When Sb2S3 (space group R-3c) is calculated with GLLB-SC, the hole effective mass m_h* harmonically averaged over directions is 0.977 m₀.

When 1T-PdSe₂ is calculated with r²SCAN+D3(BJ), the c13 is 40.15 GPa, the c33 is 60.69 GPa, the c44 is 13.91 GPa, the ν_VRH is 0.331, the longitudinal sound speed in the polycrystalline material is 3.579 km s⁻¹ and the polycrystalline transverse sound velocity is 1.799 km s⁻¹.

We ran DFT (r2SCAN) on La₅PSb₄ (space group No. 139) (biaxial ε_∥ = +2.4%, (001) plane) and found that its cell parameter a is 4.690 Å, its c is 32.06 Å, its density ρ is 5.709 g/cm³, its mean nearest-neighbour distance is 3.156 Å, its smallest first-neighbour distance of phosphorus is 3.011 Å and its longest P bond length in the first coordination shell is 3.317 Å.

We ran AM05 on Nb₂CoNiSi₂ (space group No. 166) (remark: doubtful: it includes the strain energy of another functional's geometry) and found that its formation enthalpy is -0.11 eV per atom.

We ran DFT (r2SCAN) on C₂H₆N₄Se₂ (space group No. 14) (biaxial ε_∥ = +0.5%, (001) plane) and found that its CBM effective mass is 3.42 m₀.

We ran DFT (r2SCAN) on Sr2Pt3AuGa4 (space group P-4m2) (remark: doubtful) and found that its electronic DOS in a window of about ±0.2 eV centered on the Fermi energy is 0.469 states/eV per atom.

When BaLuCuNiO5 (space group P4mm) is calculated with DFT-PBEsol, the average volume per atom is 11.8 Å³/atom.

When Mg₄SSe₂Te (space group No. 121) is calculated with DFT (r2SCAN), the average volume per atom is 26.9 Å³/atom.

Experiment gives Li3PO4 (Pnma) a volume of 9.89 Å³/atom (diffraction). We ran DFT (r2SCAN) on Li₃PO₄ (space group No. 215) and found that its average volume per atom is 9.5 Å³/atom.

Experimentally, SiO2 (amorphous) has an electron mass of 0.5 m_e (film, tunnelling effective mass, thermally grown thin oxide, Fowler-Nordheim tunnelling). We ran DFT-PBEsol on alpha-cristobalite SiO₂ (space group No. 92) and found that its CBM effective mass is 0.54 m₀.

We ran DFT-PBEsol on Hf₂MnOs₃ (space group No. 166) and found that its average volume per atom is 15.8 Å³/atom.

When NbCr6Ge6 (space group P6/mmm) is calculated with DFT (r2SCAN), the density ρ is 7.934 g/cm³, the mean nearest-neighbour distance is 2.531 Å, the cell parameter a is 4.967 Å, the c is 8.235 Å and the average of the 20 shortest interatomic distances from the Nb site is 3.069 Å.

Measurements on Cu2HgGeS4 (I-42m) find a volume of 19.84 Å³/atom (diffraction). We ran hybrid DFT (HSE06) on stannite-type Cu₂HgGeS₄ and found that its average volume per atom is 20.2 Å³/atom.

We ran OFR2 on Y4RuNi3 (space group I4/mmm) (I4/mmm order with 42% unlike pairs) (remark: doubtful: it includes the strain energy of another functional's geometry) and found that its total energy with respect to the P4/mmm-ordered phase is 10.90 meV atom⁻¹.

We ran HSE12 on HfTi₂Pt₄Sb₄ (space group No. 40) and found that its calculated energy band gap is 1.54 eV.

When Pb2ZrSnO6 (space group Pmm2) is calculated with SevenNet-l3i5+D3(BJ) (machine-learned potential), the min. optical phonon freq. at Γ (imag. as negative) is -94.19 cm⁻¹.

We ran DFT (r2SCAN) on Mg₃Zn₃S₅Se (space group No. 1) and found that its average volume per atom is 21.6 Å³/atom.

When HgCd2SnS4 (space group Cmmm) is calculated with PET-MAD-S 1.6 (machine-learned potential) (remark: without LO-TO splitting), the ω_max(Γ) is 243 cm⁻¹.

When TlAsP₂Se₆ (space group No. 4) is calculated with MACE-MPA-0 (machine-learned potential), the formation enthalpy is -0.18 eV per atom.

When C₁₄H₈Se₂ (space group No. 14) is calculated with HLE17, the CBM effective mass is 2.75 m₀.

Experiment gives C18H10Cl2O2S2 (P-1) a = 3.861, b = 8.825, c = 11.232 Å (single crystal, 130 K, single-crystal X-ray diffraction, on the paper's own axes). We ran HSE06+D3 on C18H10Cl2O2S2 (space group P-1) and found that its cell parameter a is 3.957 Å, its b-axis lattice constant is 8.833 Å, its c is 11.28 Å, its density ρ is 1.669 g/cm³, its mean nearest-neighbour distance is 1.264 Å and its smallest first-neighbour distance of oxygen is 1.224 Å.

When NbW₂AgAl₅ (space group No. 5) (biaxial ε_∥ = -1%, (100) plane) is calculated with DFT (r2SCAN), the average volume per atom is 15.8 Å³/atom.

We ran hybrid DFT (HSE06) on Fe₁₃Ge₃ (space group No. 221) (+1.5% [110] uniaxial strain) and found that its calculated energy band gap is 0.00 eV.

As measured, unstrained CrB2 (hexagonal C32 (AlB2-type), P6/mmm) has an ordered moment of 0.5 μB (single crystal, for Cr, neutron scattering). We ran DFT-PBEsol on AlB2-type CrB₂ (space group No. 191) (-1% [0001] uniaxial strain) and found that its electronic DOS in a window of about ±0.4 eV centered on the Fermi energy is 0.668 states/eV per atom, its highest spin moment of any atom is 1.095 μB, its total energy per atom referenced to zero strain is 0.887 meV atom⁻¹ and its tension-positive uniaxial stress is -3.523 GPa.

We ran MACE-MPA-0 (machine-learned potential) on Au₅Cu₃ (space group No. 123) and found that its average volume per atom is 15.9 Å³/atom.

We ran DFT-PBEsol on CsRbLi₂Br₄ (space group No. 44) ([100]–[010] shear strain: +1.2%) (remark: doubtful) and found that its hole effective mass m_h* harmonically averaged over directions is 1.129 m₀.

We ran hybrid DFT (HSE06) on Cd5MgS3Te3 (space group Cm) and found that its calculated min. direct gap is 1.580 eV.

We ran DFT (r2SCAN) on Gd4PtHg2Ga (space group Pmmm) (-0.75% uniaxial strain along [010]) and found that its average volume per atom is 24.2 Å³/atom.

We ran DFT (r2SCAN) on Mg₃Co₄Ga (space group No. 123) (remark: doubtful: it relaxed to a cell whose proportions differ from the given one's by over 8%) and found that its electronic DOS in a window of about ±0.2 eV centered on the Fermi energy is 0.512 states/eV per atom, its spin polarization around the Fermi energy is -4.81 %, its Voigt–Reuss–Hill shear modulus is 71.81 GPa, its modulus of elasticity (Hill average) is 171.9 GPa, its c11 is 176.2 GPa and its c12 is 36.12 GPa.

We ran WC on HfTa₂CrC₄ (space group No. 12) and found that its calculated energy band gap is 0.00 eV.

When Ga₄TaNb₃O₁₆ (space group No. 5) is calculated with DFT-PBEsol (remark: doubtful), the hole effective mass m_h* harmonically averaged over directions is 2.091 m₀.

When VReSe₄ (space group No. 8) (external pressure of 4 GPa) is calculated with DFT (LDA), the electronic DOS in a window of about ±0.2 eV centered on the Fermi energy is 0.399 states/eV per atom.